formula, space group, functional, remark, calculated band gap [eV], lab value
Ag₂PS₃ (silver hexathiohypodiphosphate), "P2₁/c, monoclinic", TASK, -, 2.9, -
GeO₄Pt, "Fdd2, orthorhombic", HSE, -, 2.8, -
Ba₇CsNb₄O₂₄Ta₄, "P4mm, tetragonal", r²SCAN, -, 0.0, -
As₈Mg₁₁Sn, "P-3m1, trigonal", HSE, -, 1.2, -
WSeS, P-6m2, HSE06+D3, -, 1.2, "WSeS (P3m1): optical gap 1.84 eV (film, 1 layer, photoluminescence band centre)"
BaY3(O2)F9, P-6m2, HSE, -, 6.6, -
AgCu₄O₈Y, "I-4, tetragonal", r²SCAN, -, 0.3, -
HfO₄Sn, "P2/c, monoclinic", HSE, -, 5.2, -
Ba₂MgO₆Te, "Fm-3m, cubic", HSE, -, 4.1, -
InN₂W, "P6₃/mmc, hexagonal", GGA-PBEsol, -, 0.0, -
Ge₄SeTe₃, "P6₃mc, hexagonal", HSE, -, 0.3, -
AlGe₄Pr₂, "Pnma, orthorhombic", GGA-PBEsol, 4f levels left out, 0.0, -
O₅TiW, "P4/n, tetragonal", r2SCAN+U, -, 3.1, -
In2AsP, P-4m2, r2SCAN+rVV10, -, 0.6, -
B₂GeTe, "I-42d, tetragonal", DD-r2SCANH with spin-orbit coupling, -, 1.0, -
As₅Si, "P2/m, monoclinic", HSE, -, 0.9, -
NaAlSi3As2, R3m, HSE, -, 0.7, -
C₄Ti₃Zr, "R-3m, rhombohedral", r²SCAN, -, 0.0, -
Ag3TaTe4, P-43m, HSE, -, 1.9, -
Li₃MgNb₃O₂₄W₄Zr, "P2, monoclinic", HSE, -, 3.6, -
MoN₂Zn, "R3m, rhombohedral", rev-vdW-DF2, -, 0.1, -
DyHg₄Lu₃, "Im-3m, cubic", r²SCAN, 4f levels left out, 0.0, -
BiPSe3, R3c, r²SCAN, -, 0.9, -
V₂O₅ (divanadium pentoxide), "P4₂/m, tetragonal", r2SCAN+U, -, 1.8, V2O5 (orthorhombic layered (Pmmn)): optical gap 2.38 eV (optical reflectance)
AgRb₂Se₄V, "Ibam, orthorhombic", r2SCAN+rVV10, -, 0.9, -
CuRhSnZr, "F-43m, cubic", HSE, -, 0.2, -
Cs4HgCdSn2, P-1, HSE, -, 0.6, -
NbO₆RbSc₂, "R-3, rhombohedral", PBE0, -, 6.1, -
AuCu₂Ga₈, "P4/mmm, tetragonal", r²SCAN, -, 0.0, -
CrVO4-type vanadium(III) orthophosphate, -, HSE, -, 3.2, -
LuB3O6, Ibam, HSE, -, 6.9, -
GeMoN4, R3m, r²SCAN, -, 1.5, -